First-principles data

* InSnCu2 [No. 164], m/n superlattice, m = 2, n = 2: LDA density of states within about 0.4 eV of the Fermi level 0.349 states/eV per atom
* WC-type tantalum mononitride: PET-MAD-S 1.6 (machine-learned potential) energy of formation -1.34 eV/atom; vs lab value: TaN (phase not stated): formation enthalpy = -252.3 kJ/mol (298 K)
* Mg2CoZn3 [No. 166]: r²SCAN energy of formation -0.11 eV/atom
* InAlPSb [No. 115]: GGA-PBEsol volume 27.0 Å³/atom
* ErHCl, atomically thin sheet, 180°-twisted bilayer, Cl-on-Cl stacking: r2SCAN+D3(BJ) density of states within about 0.2 eV of the Fermi level 2.080 states/eV per atom, spin polarisation near the Fermi level -97.16 %, largest spin moment on one atom 2.789 μB, binding energy of the two layers 0.161 J/m²
* chalcopyrite magnesium silicon arsenide: LDA hole mass (harmonic mean over directions) 0.215 m_e
* HfGeO4 [I41/amd]: MACE-MPA-0 (machine-learned potential) energy of formation -2.76 eV/atom
* FeCoNi2 [No. 123]: MS1 net moment 1.47 μB/atom
* TiNbCo2Cu2 [No. 164]: SCAN density of states within about 0.4 eV of the Fermi level 0.908 states/eV per atom
* ordered Sn0.5Ge0.5O2 [No. 51], m/n superlattice, m = 2, n = 2: GGA-PBEsol mean distance from Ge to its 6 nearest neighbours 1.931 Å
* W2RhCo [No. 123]: r2SCAN+rVV10 volume 13.6 Å³/atom
* NbIrSi [F-43m]: MS2 calculated band gap 0.62 eV
* AlB2-type zirconium diboride [No. 191]: RPA@r2SCAN energy of formation -1.06 eV/atom; vs lab value: formation enthalpy = -78 kcal/mol (hexagonal)
* CaUSi4 [Pmma], 2 + 2 superlattice: GGA-PBEsol (remark: not the ground state) energy of formation -0.33 eV/atom
* ZnCdC2N4 [R-3m], 1 + 1 superlattice: LDA (remark: doubtful) hole mass (harmonic mean over directions) 0.650 m_e
* Sb2SSe2, atomically thin sheet, parallel bilayer, Se-on-Se stacking: optB88-vdW electron affinity 5.11 eV
* Zr2MnZn [No. 123]: AM05 density of states within about 0.4 eV of the Fermi level 0.779 states/eV per atom
* HfLi2Ag2Hg [Cm]: HSE density of states within about 0.4 eV of the Fermi level 0.347 states/eV per atom
* Ta4CuGa [No. 97]: r²SCAN lattice constant a 6.258 Å, lattice constant c 5.016 Å, density 14.49 g/cm³, mean distance to the nearest neighbour 2.620 Å, mean distance from Cu to its 10 nearest neighbours 2.643 Å
* Ag6InSn [No. 65], m/n superlattice, m = 1, n = 1: GGA-PBEsol density of states within about 0.4 eV of the Fermi level 0.264 states/eV per atom
* NaCuMnTeSe [No. 156], m/n superlattice, m = 1, n = 1: vdW-DF-C09 net moment 1.00 μB/atom
* Ba2La4FeCo [R3m], 2 + 2 superlattice: r2SCAN+rVV10 energy of formation 0.22 eV/atom
* SrC2 (strontium dicarbide) [No. 12]: LDA volume 18.0 Å³/atom; vs lab value: SrC2 (I4/mmm): volume = 19.09 Å³/atom (diffraction)
* MoPt2-type VPt2: PET-MAD-S 1.6 (machine-learned potential) bulk modulus 219 GPa
* YSeS [No. 47], m/n superlattice, m = 1, n = 1: HSEsol median energy of the optical transitions 6.063 eV
* Mn2Co2SiGe [P-3m1], 2 + 2 superlattice: GGA-PBEsol density 8.040 g/cm³, mean distance to the nearest neighbour 2.350 Å, lattice constant a 3.969 Å, lattice constant c 9.943 Å, mean distance from Ge to its 11 nearest neighbours 2.519 Å, mean distance from Si to its 11 nearest neighbours 2.480 Å
* V2FeRu [No. 123], m/n superlattice, m = 1, n = 1: PBEsol+SOC density of states within about 0.4 eV of the Fermi level 1.229 states/eV per atom, largest spin moment on one atom 1.467 μB, largest orbital moment on one atom, in size 0.028 μB
* Ag3Pt [No. 221]: r²SCAN density 12.92 g/cm³, mean distance to the nearest neighbour 2.867 Å, lattice constant a 4.055 Å, mean distance from Ag to its 12 nearest neighbours 2.867 Å
* Ti2CrCo [No. 123]: GGA-PBEsol energy of formation -0.24 eV/atom
* Zr3Ti3CN2 [No. 162], m/n superlattice, m = 2, n = 2: MACE-MPA-0 (machine-learned potential) bulk modulus 146 GPa
* IrCoGe [No. 129]: WC density of states within about 0.4 eV of the Fermi level 1.085 states/eV per atom, spin polarisation near the Fermi level -39.02 %, largest spin moment on one atom 1.068 μB
* SiS2 (silicon disulfide), atomically thin sheet, parallel bilayer, S-on-S stacking: r2SCAN+D4 ionization energy 6.71 eV